Relaxed structures from a DFT study of Ru on Y's site in Y2O3 (Ia-3)

They can include metastable forms and reference structures, such as a clean host or a free molecule. Learned potentials proposed many of the starting structures, and made any amorphous part.

A periodic cell (O48RuY31, charge -3, atomic moments summing to 2 μB), relaxed in r2SCAN with forces of up to 0.14 eV/Å left:
80
Lattice="0 0 -10.6087 0 10.6087 0 10.6087 0 0" pbc="T T T"
Y 10.594 5.305 -10.6
Y 7.952 7.606 -10.59
Y 2.611 8.317 -10.574
Y 5.322 10.607 -10.603
Y 2.582 2.998 -10.516
Ru 0.431 1.127 -10.332
O 3.89 1.405 -9.564
O 6.798 3.908 -9.579
O 1.482 6.66 -9.593
O 8.893 9.075 -9.352
O 9.467 1.593 -9.158
O 6.322 6.763 -9.221
O 4.324 9.148 -9.223
O 6.703 1.042 -9.125
O 1.016 3.97 -9.12
O 3.93 4.274 -9.077
O 9.206 6.275 -9.129
O 1.52 9.314 -8.884
Y 5.328 2.639 -8.316
Y 10.563 7.983 -8.316
Y 2.928 0.047 -8.01
Y 2.295 5.35 -7.952
Y 7.614 5.278 -7.965
Y 8.318 10.602 -7.977
Y 0.075 2.632 -7.598
Y 5.315 7.985 -7.62
O 9.23 4.258 -6.778
O 3.944 6.367 -6.791
O 6.692 9.578 -6.792
O 1.399 1.041 -6.696
O 4.271 1.522 -6.677
O 6.359 3.803 -6.669
O 1.023 6.782 -6.68
O 9.579 9.121 -6.626
O 9.139 1.393 -6.313
O 1.523 3.928 -6.311
O 6.802 6.675 -6.346
O 3.818 9.235 -6.347
Y 5.292 0 -5.335
Y 10.59 0.007 -5.267
Y 2.657 2.29 -5.271
Y 7.984 2.992 -5.276
Y 0.001 5.292 -5.301
Y 5.303 5.302 -5.303
Y 2.639 7.614 -5.332
Y 7.963 8.301 -5.307
O 6.766 1.38 -4.296
O 9.102 6.664 -4.287
O 1.463 9.204 -4.34
O 3.811 3.933 -4.246
O 6.316 9.083 -3.959
O 1.058 1.468 -3.911
O 9.586 3.825 -3.912
O 4.256 6.8 -3.926
O 3.939 1.018 -3.829
O 6.676 4.259 -3.808
O 1.383 6.324 -3.828
O 9.206 9.535 -3.795
Y 5.281 2.641 -2.987
Y 0.011 7.946 -2.987
Y 7.582 -0.001 -2.674
Y 2.337 10.497 -2.669
Y 2.997 5.319 -2.615
Y 8.303 5.305 -2.65
Y 0.033 2.614 -2.263
Y 5.305 7.949 -2.292
O 9.033 1.272 -1.797
O 1.396 4.301 -1.457
O 6.661 6.322 -1.507
O 1.261 8.889 -1.532
O 3.997 9.565 -1.494
O 6.283 1.483 -1.386
O 4.269 3.825 -1.383
O 9.542 6.813 -1.389
O 1.784 1.346 -1.196
O 6.811 9.212 -1.063
O 9.067 4.002 -1.041
O 3.83 6.681 -1.015
Y 7.996 2.294 -0.081
Y 5.297 5.28 -0.002

A periodic cell (O48RuY31, net moment 1 μB), relaxed in HSE06:
80
Lattice="0 0 -10.6087 0 10.6087 0 10.6087 0 0" pbc="T T T"
Y 7.994 2.255 -10.587
Y 2.631 2.975 -10.586
O 9.216 9.301 -9.699
O 3.834 1.384 -9.572
O 6.809 3.918 -9.57
O 1.49 6.711 -9.581
O 9.63 1.439 -9.263
O 1.045 3.839 -9.229
O 6.358 6.811 -9.25
O 4.22 9.127 -9.239
O 1.319 9.683 -9.236
O 6.701 1.031 -9.121
O 3.921 4.254 -9.122
O 9.233 6.393 -9.133
Y 0.02 8 -8.371
Y 5.318 2.653 -8.309
Y 2.978 0.025 -7.982
Y 2.302 5.318 -7.96
Y 7.619 5.314 -7.97
Y 8.357 10.605 -8.006
Y 0.02 2.632 -7.638
Y 5.294 7.965 -7.629
O 1.386 1.043 -6.777
O 9.237 4.251 -6.816
O 3.922 6.354 -6.8
O 6.691 9.565 -6.822
O 4.253 1.493 -6.693
O 6.357 3.817 -6.694
O 1.038 6.814 -6.705
O 9.575 9.118 -6.731
O 9.126 1.375 -6.381
O 1.499 3.924 -6.355
O 6.788 6.685 -6.366
O 3.796 9.237 -6.367
Y 2.652 2.299 -5.29
Y 7.964 2.987 -5.319
Y -0.001 5.3 -5.311
Y 5.304 5.301 -5.313
Y 2.643 7.615 -5.306
Y 7.956 8.302 -5.334
Y 0 10.605 -5.312
Y 5.304 10.606 -5.313
O 6.812 1.364 -4.257
O 3.82 3.918 -4.258
O 9.107 6.675 -4.27
O 1.481 9.227 -4.245
O 1.034 1.483 -3.892
O 9.568 3.785 -3.919
O 4.25 6.785 -3.931
O 6.355 9.109 -3.932
O 3.916 1.036 -3.803
O 6.685 4.247 -3.825
O 1.369 6.352 -3.808
O 9.222 9.56 -3.848
Y 5.313 2.636 -2.996
Y 10.587 7.971 -2.985
Y 2.988 5.287 -2.654
Y 8.306 5.282 -2.663
Y 2.251 10.605 -2.619
Y 7.631 10.577 -2.642
Y 10.587 2.602 -2.253
Y 5.291 7.949 -2.315
O 1.374 4.209 -1.49
O 6.687 6.348 -1.503
O 3.908 9.571 -1.503
O 9.288 0.921 -1.388
O 6.389 1.476 -1.385
O 4.249 3.791 -1.375
O 9.561 6.763 -1.395
O 0.98 9.159 -1.36
O 3.798 6.685 -1.055
O 6.774 9.218 -1.052
O 9.117 3.89 -1.041
O 1.393 1.3 -0.925
Ru 0.001 0 -0.005
Y 5.304 5.301 -0.008
Y 10.607 5.3 -0.007
Y 7.976 7.627 -0.037
Y 2.615 8.345 -0.035
Y 5.304 10.605 -0.008

A periodic cell (O48RuY31, charge -1), relaxed in HSE06:
80
Lattice="0 0 -10.6087 0 10.6087 0 10.6087 0 0" pbc="T T T"
Y 8.012 2.249 -10.604
Y 2.626 2.973 -10.595
O 3.836 1.387 -9.564
O 6.805 3.916 -9.569
O 1.487 6.697 -9.576
O 9.13 9.234 -9.597
O 9.593 1.477 -9.236
O 1.046 3.837 -9.224
O 6.354 6.802 -9.239
O 4.248 9.128 -9.23
O 6.695 1.036 -9.123
O 3.929 4.264 -9.112
O 9.226 6.356 -9.134
O 1.373 9.593 -9.134
Y 0.004 8.012 -8.363
Y 5.315 2.65 -8.311
Y 2.972 0.016 -7.986
Y 2.298 5.316 -7.96
Y 7.617 5.308 -7.971
Y 8.356 10.599 -8.017
Y 0.016 2.627 -7.638
Y 5.305 7.97 -7.622
O 1.387 1.046 -6.774
O 9.234 4.252 -6.806
O 3.923 6.358 -6.797
O 6.69 9.569 -6.808
O 4.262 1.499 -6.68
O 6.356 3.816 -6.687
O 1.04 6.807 -6.696
O 9.575 9.123 -6.699
O 9.13 1.38 -6.362
O 6.79 6.683 -6.357
O 3.804 9.235 -6.359
O 1.498 3.929 -6.347
Y 5.304 -0.001 -5.306
Y 10.607 0.001 -5.305
Y 2.648 2.3 -5.293
Y 7.968 2.988 -5.309
Y 0 5.305 -5.307
Y 5.301 5.303 -5.308
Y 2.638 7.617 -5.304
Y 7.957 8.309 -5.322
O 6.803 1.372 -4.255
O 3.816 3.924 -4.255
O 9.107 6.679 -4.266
O 1.477 9.227 -4.255
O 1.033 1.487 -3.914
O 9.565 3.803 -3.92
O 4.251 6.792 -3.927
O 6.345 9.107 -3.931
O 3.915 1.041 -3.805
O 6.684 4.253 -3.82
O 1.372 6.355 -3.807
O 9.22 9.559 -3.839
Y 5.306 2.639 -2.993
Y 10.594 7.981 -2.975
Y 8.309 5.29 -2.651
Y 2.248 0.007 -2.598
Y 2.988 5.301 -2.642
Y 7.636 10.594 -2.63
Y 10.6 2.596 -2.253
Y 5.289 7.958 -2.301
O 9.233 1.016 -1.48
O 1.38 4.25 -1.48
O 6.678 6.346 -1.503
O 3.911 9.576 -1.489
O 6.356 1.477 -1.383
O 4.252 3.804 -1.376
O 9.559 6.773 -1.39
O 1.014 9.132 -1.377
O 6.772 9.221 -1.052
O 1.476 1.375 -1.017
O 9.121 3.912 -1.035
O 3.801 6.69 -1.044
Ru -0.001 0.002 -0.002
Y 0 5.306 -0.003
Y 5.304 5.303 -0.004
Y 7.98 7.637 -0.016
Y 2.594 8.358 -0.013
Y 5.304 10.607 0

A periodic cell (O48RuY31, charge -2, net moment 3 μB), relaxed in HSE06:
80
Lattice="0 0 -10.6087 0 10.6087 0 10.6087 0 0" pbc="T T T"
Y 2.61 2.971 -10.564
Y 7.952 7.614 -10.587
Y 5.322 10.602 -10.602
Ru 0.477 0.54 -10.102
O 3.866 1.39 -9.56
O 6.787 3.921 -9.574
O 1.484 6.696 -9.56
O 8.896 9.083 -9.341
O 9.472 1.593 -9.205
O 1.034 3.883 -9.206
O 6.326 6.769 -9.223
O 4.288 9.137 -9.212
O 6.686 1.051 -9.122
O 3.921 4.262 -9.102
O 9.227 6.296 -9.124
O 1.429 9.504 -9.059
Y 5.319 2.65 -8.315
Y 10.561 7.995 -8.331
Y 2.988 0.035 -7.969
Y 8.297 -0.001 -7.969
Y 2.29 5.326 -7.961
Y 7.614 5.287 -7.966
Y 0.051 2.61 -7.625
Y 5.316 7.97 -7.61
O 9.231 4.25 -6.795
O 3.932 6.354 -6.794
O 6.682 9.574 -6.775
O 1.41 1.035 -6.717
O 4.27 1.502 -6.68
O 6.357 3.812 -6.678
O 1.033 6.794 -6.693
O 9.583 9.123 -6.638
O 3.818 9.227 -6.351
O 9.144 1.392 -6.33
O 1.504 3.922 -6.347
O 6.8 6.681 -6.348
Y 10.605 0.001 -5.285
Y 2.65 2.292 -5.281
Y 7.976 2.996 -5.296
Y 5.306 5.304 -5.302
Y 10.603 5.303 -5.321
Y 2.641 7.608 -5.318
Y 7.967 8.31 -5.3
Y 5.295 10.603 -5.3
O 6.777 1.381 -4.279
O 3.815 3.931 -4.251
O 9.107 6.669 -4.276
O 1.48 9.22 -4.32
O 1.043 1.486 -3.926
O 9.574 3.832 -3.93
O 4.26 6.795 -3.926
O 6.338 9.102 -3.937
O 3.922 1.034 -3.819
O 6.684 4.257 -3.812
O 1.384 6.324 -3.838
O 9.222 9.548 -3.8
Y 5.288 2.642 -2.997
Y 0.022 7.956 -2.99
Y 7.62 0.018 -2.648
Y 2.997 5.311 -2.632
Y 8.311 5.309 -2.646
Y 2.288 10.557 -2.627
Y 0.003 2.636 -2.309
Y 5.308 7.961 -2.298
O 9.089 1.258 -1.691
O 1.389 4.288 -1.465
O 6.668 6.332 -1.503
O 1.255 8.914 -1.52
O 3.975 9.579 -1.483
O 6.288 1.479 -1.385
O 4.255 3.813 -1.379
O 9.546 6.81 -1.388
O 1.609 1.434 -1.163
O 6.806 9.219 -1.058
O 9.119 3.978 -1.029
O 3.831 6.678 -1.036
Y 7.971 2.297 -0.06
Y 0.002 5.325 -0.005
Y 5.297 5.288 -0.003
Y 2.639 8.305 -0.006

A periodic cell (O48RuY31, charge -3, net moment 2 μB), relaxed in HSE06:
80
Lattice="0 0 -10.6087 0 10.6087 0 10.6087 0 0" pbc="T T T"
Y 7.941 7.605 -10.591
Y 2.626 8.316 -10.6
Y 5.336 10.602 -10.606
Y 2.557 2.925 -10.495
Ru 0.626 0.657 -9.972
O 3.958 1.419 -9.593
O 6.791 3.92 -9.581
O 1.481 6.704 -9.567
O 8.873 9.068 -9.341
O 9.435 1.607 -9.181
O 1.012 3.965 -9.185
O 6.312 6.77 -9.226
O 4.286 9.155 -9.222
O 6.701 1.042 -9.127
O 3.919 4.262 -9.086
O 9.214 6.295 -9.136
O 1.425 9.444 -9.01
Y 5.336 2.647 -8.321
Y 10.552 7.998 -8.327
Y 8.315 0.009 -7.981
Y 2.923 0.11 -8.05
Y 2.287 5.339 -7.962
Y 7.615 5.286 -7.968
Y 0.111 2.561 -7.683
Y 5.298 7.991 -7.615
O 9.224 4.265 -6.793
O 3.933 6.361 -6.79
O 6.679 9.579 -6.782
O 4.263 1.523 -6.69
O 6.362 3.818 -6.676
O 1.028 6.791 -6.689
O 1.42 1.014 -6.649
O 9.578 9.121 -6.63
O 6.793 6.686 -6.353
O 9.155 1.387 -6.322
O 1.522 3.92 -6.345
O 3.814 9.225 -6.346
Y 10.602 0.003 -5.273
Y 2.647 2.287 -5.273
Y 7.992 2.995 -5.308
Y 5.305 5.304 -5.304
Y 10.605 5.283 -5.333
Y 2.64 7.615 -5.324
Y 7.958 8.31 -5.307
Y 5.275 10.606 -5.326
O 6.77 1.382 -4.297
O 9.099 6.659 -4.287
O 1.472 9.213 -4.318
O 3.818 3.932 -4.247
O 1.042 1.482 -3.907
O 9.581 3.826 -3.927
O 4.255 6.792 -3.923
O 6.321 9.098 -3.95
O 3.92 1.028 -3.819
O 6.687 4.256 -3.816
O 1.383 6.311 -3.839
O 9.209 9.534 -3.797
Y 5.285 2.641 -2.994
Y 0.018 7.942 -3.004
Y 7.605 0.018 -2.667
Y 2.995 5.299 -2.616
Y 8.31 5.301 -2.65
Y 2.286 10.548 -2.617
Y 0.01 2.625 -2.292
Y 5.302 7.957 -2.299
O 9.067 1.267 -1.735
O 1.387 4.283 -1.452
O 6.66 6.321 -1.509
O 1.27 8.872 -1.544
O 3.98 9.577 -1.488
O 6.293 1.472 -1.396
O 4.265 3.815 -1.384
O 9.534 6.812 -1.399
O 1.613 1.42 -1.171
O 6.812 9.21 -1.075
O 9.121 3.979 -1.029
O 3.827 6.679 -1.029
Y 7.992 2.284 -0.06
Y 0.002 5.337 -0.006
Y 5.283 5.275 -0.004

A periodic cell (O48RuY31, charge -4, net moment 1 μB), relaxed in HSE06:
80
Lattice="0 0 -10.6087 0 10.6087 0 10.6087 0 0" pbc="T T T"
Y 10.596 5.297 -10.599
Y 7.947 7.599 -10.586
Y 2.614 8.313 -10.578
Y 2.512 2.942 -10.467
Ru 0.396 1.217 -10.276
O 3.936 1.411 -9.583
O 6.796 3.902 -9.577
O 1.475 6.677 -9.6
O 8.87 9.057 -9.329
O 6.315 6.758 -9.218
O 4.326 9.152 -9.232
O 6.694 1.021 -9.129
O 9.38 1.643 -9.087
O 0.999 4.053 -9.089
O 3.929 4.27 -9.067
O 9.199 6.28 -9.134
O 1.525 9.298 -8.895
Y 5.334 2.632 -8.328
Y 10.566 7.99 -8.32
Y 2.886 0.092 -8.07
Y 8.32 0.001 -7.973
Y 7.614 5.27 -7.966
Y 2.296 5.362 -7.955
Y 0.117 2.594 -7.663
Y 5.306 7.995 -7.618
O 9.222 4.27 -6.772
O 3.951 6.377 -6.779
O 6.687 9.571 -6.781
O 1.408 1.02 -6.672
O 4.263 1.521 -6.69
O 6.36 3.807 -6.671
O 1.03 6.784 -6.677
O 9.576 9.117 -6.623
O 6.801 6.677 -6.35
O 9.143 1.378 -6.282
O 1.542 3.93 -6.307
O 3.819 9.231 -6.347
Y 5.278 0.002 -5.345
Y 10.597 0.009 -5.264
Y 2.649 2.281 -5.274
Y 8.003 2.993 -5.286
Y 0.008 5.272 -5.309
Y 5.308 5.299 -5.303
Y 2.643 7.615 -5.329
Y 7.964 8.301 -5.305
O 6.759 1.381 -4.305
O 9.111 6.663 -4.291
O 1.465 9.198 -4.335
O 3.821 3.927 -4.25
O 6.315 9.087 -3.961
O 1.057 1.465 -3.913
O 9.586 3.832 -3.912
O 4.26 6.791 -3.921
O 3.936 1.018 -3.836
O 6.683 4.256 -3.814
O 1.394 6.318 -3.835
O 9.206 9.522 -3.798
Y 5.281 2.639 -2.991
Y 0.02 7.938 -2.996
Y 7.581 0.003 -2.683
Y 8.311 5.303 -2.654
Y 3.006 5.302 -2.606
Y 2.328 10.517 -2.645
Y 5.309 7.944 -2.291
Y 0.055 2.596 -2.223
O 9.034 1.263 -1.816
O 1.286 8.863 -1.551
O 1.398 4.321 -1.452
O 6.663 6.32 -1.502
O 4 9.556 -1.498
O 6.289 1.469 -1.402
O 4.292 3.834 -1.399
O 9.536 6.816 -1.394
O 1.776 1.384 -1.225
O 6.815 9.204 -1.073
O 9.056 4.011 -1.048
O 3.841 6.676 -1.019
Y 8.037 2.276 -0.082
Y 5.328 0.002 -0.001
Y 5.289 5.261 0.001

A periodic cell (O48RuY31, charge -5, net moment 2 μB), relaxed in HSE06:
80
Lattice="0 0 -10.6087 0 10.6087 0 10.6087 0 0" pbc="T T T"
Y 5.28 5.253 -10.592
Y 7.944 7.586 -10.58
Y 2.632 8.3 -10.595
Y 2.507 2.936 -10.471
Ru 0.382 1.224 -10.284
O 3.932 1.403 -9.589
O 6.788 3.886 -9.566
O 1.484 6.667 -9.613
O 8.869 9.052 -9.319
O 6.304 6.753 -9.213
O 4.325 9.145 -9.241
O 6.685 1.007 -9.119
O 9.368 1.637 -9.086
O 0.999 4.052 -9.094
O 3.921 4.248 -9.055
O 9.204 6.275 -9.139
O 1.526 9.285 -8.901
Y 5.333 2.628 -8.315
Y 10.563 7.985 -8.311
Y 2.879 0.084 -8.074
Y 7.616 5.259 -7.967
Y 2.309 5.358 -7.955
Y 8.31 10.589 -7.954
Y 0.115 2.587 -7.67
Y 5.309 7.991 -7.624
O 9.234 4.256 -6.784
O 3.965 6.388 -6.768
O 6.676 9.565 -6.768
O 1.402 1.013 -6.673
O 4.243 1.534 -6.698
O 6.374 3.815 -6.657
O 1.043 6.773 -6.691
O 9.568 9.097 -6.608
O 6.824 6.686 -6.431
O 3.804 9.244 -6.362
O 9.142 1.367 -6.284
O 1.555 3.919 -6.326
Y 5.271 0.017 -5.353
Y 2.649 2.292 -5.273
Y 8 2.985 -5.286
Y 0.024 5.263 -5.317
Y 2.64 7.617 -5.338
Y 10.582 10.6 -5.267
Y 5.395 5.387 -5.215
Y 7.894 8.241 -5.221
O 6.756 1.384 -4.314
O 9.221 6.667 -4.34
O 1.462 9.202 -4.334
O 3.831 3.941 -4.235
O 6.257 9.199 -3.954
O 1.045 1.472 -3.92
O 9.583 3.839 -3.924
O 4.178 6.815 -3.911
O 3.922 1.03 -3.844
O 6.693 4.172 -3.789
O 1.397 6.306 -3.836
O 9.191 9.515 -3.783
Y 5.272 2.635 -2.988
Y 0.026 7.933 -3.006
Y 7.569 0.007 -2.685
Y 8.256 5.378 -2.717
Y 2.998 5.301 -2.608
Y 2.337 10.512 -2.644
Y 5.388 7.878 -2.347
Y 0.035 2.612 -2.238
O 9.033 1.268 -1.815
O 1.296 8.86 -1.553
O 1.388 4.316 -1.455
O 4.016 9.544 -1.518
O 6.289 1.463 -1.396
O 4.276 3.818 -1.385
O 6.67 6.268 -1.391
O 9.533 6.828 -1.405
O 1.762 1.383 -1.232
O 9.034 4.028 -1.067
O 6.829 9.191 -1.078
O 3.852 6.662 -1.025
Y 8.035 2.287 -0.086
Y 10.581 5.291 -0.004
Y 5.325 10.593 -0.013

A periodic cell (O48RuY31, charge -2, net moment 1 μB), relaxed in HSE06 with forces of up to 0.15 eV/Å left:
80
Lattice="0 0 -10.6087 0 10.6087 0 10.6087 0 0" pbc="T T T"
Ru 10.606 0.016 -10.593
Y 7.977 2.296 -10.601
Y 2.616 2.957 -10.6
O 3.821 1.389 -9.556
O 6.767 3.935 -9.569
O 1.487 6.676 -9.573
O 9.068 9.243 -9.536
O 1.051 3.835 -9.217
O 6.358 6.804 -9.236
O 4.284 9.133 -9.22
O 6.634 1.029 -9.121
O 3.92 4.262 -9.113
O 9.226 6.355 -9.135
O 1.416 9.539 -9.126
O 9.324 1.764 -9.048
Y 10.605 8.037 -8.369
Y 5.302 2.648 -8.306
Y 2.964 0.007 -7.995
Y 8.341 0.057 -8.011
Y 2.294 5.317 -7.965
Y 7.618 5.296 -7.975
Y 10.6 2.655 -7.61
Y 5.317 7.979 -7.618
O 1.385 1.053 -6.781
O 9.223 4.283 -6.771
O 3.933 6.352 -6.806
O 6.694 9.579 -6.798
O 4.255 1.503 -6.675
O 6.348 3.818 -6.681
O 1.034 6.806 -6.708
O 9.571 9.134 -6.697
O 6.796 6.684 -6.36
O 3.816 9.23 -6.361
O 9.134 1.386 -6.279
O 1.51 3.941 -6.333
Y 5.304 0 -5.309
Y 2.639 2.289 -5.285
Y 7.967 2.995 -5.293
Y 0 5.304 -5.307
Y 5.304 5.306 -5.305
Y 2.637 7.61 -5.326
Y 7.964 8.319 -5.325
Y 0 10.607 -5.306
O 6.79 1.378 -4.252
O 3.812 3.924 -4.255
O 9.095 6.664 -4.285
O 1.474 9.22 -4.34
O 1.033 1.475 -3.915
O 9.569 3.8 -3.909
O 4.254 6.794 -3.93
O 6.347 9.107 -3.938
O 3.913 1.027 -3.817
O 6.674 4.254 -3.808
O 1.385 6.323 -3.843
O 9.222 9.557 -3.831
Y 5.288 2.629 -2.993
Y 0.004 7.949 -3.012
Y 8.31 5.295 -2.65
Y 2.99 5.309 -2.639
Y 2.264 10.552 -2.604
Y 7.641 10.6 -2.619
Y 5.308 7.96 -2.305
Y 0 2.571 -2.244
O 1.299 8.826 -1.582
O 9.186 1.073 -1.488
O 1.379 4.255 -1.476
O 6.686 6.345 -1.499
O 3.974 9.582 -1.494
O 6.323 1.476 -1.391
O 4.249 3.804 -1.376
O 9.558 6.775 -1.398
O 1.537 1.364 -1.076
O 6.787 9.221 -1.055
O 9.117 3.934 -1.042
O 3.839 6.674 -1.044
Y 5.302 -0.001 -0.003
Y 5.303 5.305 -0.002
Y 10.605 5.304 -0.001
Y 7.989 7.649 -0.015
Y 2.631 8.313 -0.011

A periodic cell (O48RuY31, charge +5), relaxed in DD-RSH-CAM:
80
Lattice="0 0 -10.6087 0 10.6087 0 10.6087 0 0" pbc="T T T"
Y 2.708 3.055 -10.52
O 9.377 9.435 -9.957
O 3.853 1.397 -9.575
O 6.804 3.911 -9.581
O 1.47 6.785 -9.555
O 9.953 1.231 -9.438
O 1.171 9.954 -9.379
O 6.348 6.804 -9.252
O 1.035 3.854 -9.214
O 4.149 9.134 -9.225
O 6.784 1.056 -9.141
O 3.918 4.261 -9.116
O 9.221 6.458 -9.137
Y 5.331 2.684 -8.282
Y 0 7.865 -8.265
Y 8.261 -0.001 -7.867
Y 3.054 0.091 -7.902
Y 2.328 5.332 -7.927
Y 7.608 5.332 -7.944
Y 0.09 2.709 -7.556
Y 5.274 7.941 -7.612
O 1.396 1.036 -6.757
O 9.248 4.259 -6.807
O 3.905 6.369 -6.772
O 9.551 9.137 -6.788
O 6.696 9.578 -6.809
O 4.26 1.495 -6.692
O 6.367 3.839 -6.705
O 1.029 6.806 -6.7
O 9.133 1.386 -6.46
O 6.768 6.702 -6.372
O 3.803 9.25 -6.352
O 1.494 3.919 -6.35
Y 5.304 0 -5.307
Y 10.607 -0.001 -5.307
Y 2.683 2.329 -5.279
Y 7.94 2.999 -5.336
Y 5.303 5.304 -5.306
Y 10.608 5.304 -5.307
Y 2.666 7.609 -5.279
Y 7.923 8.279 -5.335
O 6.804 1.359 -4.262
O 9.113 6.69 -4.264
O 3.838 3.906 -4.242
O 1.474 9.222 -4.153
O 9.577 3.802 -3.914
O 4.238 6.77 -3.909
O 6.346 9.113 -3.922
O 9.21 9.572 -3.857
O 3.91 1.03 -3.806
O 1.055 1.47 -3.826
O 6.701 4.239 -3.841
O 1.358 6.349 -3.806
Y 10.516 7.899 -3.057
Y 5.331 2.666 -3.002
Y 2.345 0.001 -2.746
Y 2.998 5.275 -2.67
Y 8.278 5.277 -2.687
Y 7.552 10.517 -2.712
Y 10.606 2.744 -2.349
Y 5.276 7.924 -2.332
O 1.385 4.15 -1.477
O 6.688 6.347 -1.497
O 3.822 9.552 -1.474
O 6.457 1.475 -1.389
O 4.258 3.803 -1.362
O 9.571 6.754 -1.4
O 9.435 0.653 -1.234
O 0.655 9.377 -1.175
O 9.136 3.823 -1.059
O 3.801 6.697 -1.033
O 6.753 9.211 -1.039
O 1.23 1.173 -0.655
Y 7.898 7.553 -0.094
Y 5.303 0 -0.003
Ru 10.607 -0.001 -0.002
Y 7.864 2.346 -0.001
Y 5.302 5.304 -0.002
Y 10.607 5.304 -0.002
Y 2.742 8.263 -0.004

A periodic cell (O48RuY31, charge +5, net moment 2 μB), relaxed in DD-RSH-CAM with forces of up to 0.19 eV/Å left:
80
Lattice="0 0 -10.6087 0 10.6087 0 10.6087 0 0" pbc="T T T"
Y 2.713 3.034 -10.525
O 9.107 9.527 -9.925
O 3.854 1.384 -9.57
O 6.802 3.922 -9.566
O 1.48 6.804 -9.532
O 9.722 1.412 -9.397
O 6.333 6.787 -9.257
O 1.058 3.87 -9.223
O 4.142 9.124 -9.22
O 6.742 1.064 -9.14
O 3.923 4.252 -9.129
O 9.219 6.447 -9.143
O 0.96 9.904 -9.146
Y 5.329 2.676 -8.288
Y 10.604 7.782 -8.173
Y 3.085 0.083 -7.887
Y 2.347 5.306 -7.93
Y 7.605 5.319 -7.941
Y 8.229 0.055 -7.842
Y 0.073 2.706 -7.588
Y 5.288 7.933 -7.605
O 1.394 1.014 -6.804
O 9.259 4.265 -6.813
O 3.918 6.358 -6.771
O 9.54 9.149 -6.804
O 6.688 9.573 -6.797
O 4.275 1.483 -6.689
O 6.375 3.826 -6.704
O 1.054 6.768 -6.663
O 9.146 1.397 -6.421
O 1.507 3.899 -6.364
O 6.777 6.696 -6.372
O 3.814 9.237 -6.339
Y 0.004 0.008 -5.315
Y 2.691 2.326 -5.299
Y 7.952 3.002 -5.329
Y 0.022 5.261 -5.298
Y 5.317 5.292 -5.311
Y 2.693 7.59 -5.267
Y 7.929 8.281 -5.341
Y 5.321 10.598 -5.303
O 6.817 1.357 -4.268
O 3.844 3.897 -4.255
O 9.135 6.677 -4.288
O 1.49 9.212 -4.157
O 1.085 1.47 -3.859
O 9.581 3.792 -3.922
O 4.26 6.756 -3.906
O 6.363 9.108 -3.914
O 9.22 9.559 -3.877
O 3.937 1.031 -3.822
O 6.713 4.241 -3.837
O 1.376 6.328 -3.805
Y 10.525 7.878 -3.108
Y 5.344 2.659 -3.011
Y 2.396 0 -2.789
Y 3.01 5.247 -2.677
Y 8.297 5.272 -2.695
Y 7.577 10.537 -2.71
Y 10.602 2.719 -2.353
Y 5.306 7.913 -2.345
O 1.395 4.137 -1.479
O 6.703 6.328 -1.506
O 3.85 9.517 -1.495
O 6.423 1.461 -1.396
O 4.262 3.78 -1.367
O 9.609 6.801 -1.405
O 9.352 0.87 -1.335
O 9.138 3.88 -1.07
O 0.799 9.369 -1.059
O 3.833 6.655 -1.049
O 6.799 9.211 -1.02
O 1.254 1.149 -0.739
Y 7.885 7.512 -0.091
Y 5.315 0.007 -0.007
Ru 10.448 0.235 -0.015
Y 7.864 2.364 -0.016
Y 0.016 5.301 -0.02
Y 5.317 5.27 -0.008
Y 2.816 8.191 -0.018

A periodic cell (O48RuY31, charge +4, net moment 1 μB), relaxed in DD-RSH-CAM:
80
Lattice="0 0 -10.6087 0 10.6087 0 10.6087 0 0" pbc="T T T"
Y 5.316 0.004 -10.6
Ru 10.59 0.168 -10.606
Y 2.733 8.285 -10.578
Y 2.687 3.021 -10.534
O 9.158 9.479 -9.922
O 3.857 1.384 -9.566
O 6.812 3.914 -9.572
O 1.501 6.746 -9.542
O 9.839 1.331 -9.382
O 1.113 9.763 -9.365
O 1.049 3.857 -9.214
O 6.335 6.786 -9.249
O 4.168 9.129 -9.215
O 6.77 1.053 -9.132
O 3.921 4.244 -9.12
O 9.233 6.491 -9.136
Y 5.332 2.669 -8.291
Y 0.058 7.874 -8.239
Y 3.005 0.069 -7.933
Y 2.341 5.312 -7.936
Y 7.611 5.325 -7.948
Y 8.267 0.036 -7.845
Y 0.08 2.691 -7.584
Y 5.278 7.941 -7.607
O 1.394 1.044 -6.753
O 9.252 4.254 -6.816
O 3.914 6.365 -6.765
O 9.554 9.145 -6.789
O 6.689 9.577 -6.798
O 4.255 1.479 -6.701
O 6.37 3.834 -6.699
O 1.052 6.8 -6.683
O 9.142 1.395 -6.416
O 1.499 3.914 -6.361
O 6.769 6.7 -6.374
O 3.79 9.245 -6.352
Y 0.01 0.012 -5.293
Y 2.685 2.332 -5.303
Y 7.95 3.002 -5.321
Y 0.007 5.272 -5.308
Y 5.31 5.303 -5.303
Y 2.678 7.604 -5.269
Y 7.924 8.288 -5.337
Y 5.309 10.606 -5.311
O 6.812 1.359 -4.258
O 9.108 6.665 -4.29
O 3.843 3.909 -4.244
O 1.488 9.228 -4.113
O 1.081 1.485 -3.855
O 9.575 3.789 -3.916
O 4.246 6.772 -3.903
O 6.35 9.117 -3.909
O 9.212 9.553 -3.882
O 3.932 1.045 -3.814
O 6.703 4.238 -3.835
O 1.365 6.333 -3.82
Y 10.51 7.873 -3.099
Y 5.344 2.666 -2.997
Y 2.393 0.049 -2.745
Y 2.999 5.271 -2.656
Y 8.293 5.26 -2.683
Y 7.596 10.538 -2.683
Y 10.597 2.691 -2.309
Y 5.275 7.928 -2.319
O 1.385 4.161 -1.469
O 6.682 6.329 -1.505
O 3.836 9.553 -1.467
O 6.432 1.466 -1.385
O 4.249 3.789 -1.364
O 9.583 6.766 -1.412
O 9.368 0.866 -1.305
O 0.636 9.271 -1.243
O 9.134 3.876 -1.052
O 3.801 6.692 -1.03
O 6.785 9.206 -1.015
O 1.303 1.201 -0.79
Y 7.884 7.509 -0.093
Y 7.916 2.319 -0.011
Y 0.016 5.306 -0.005
Y 5.295 5.282 -0.002
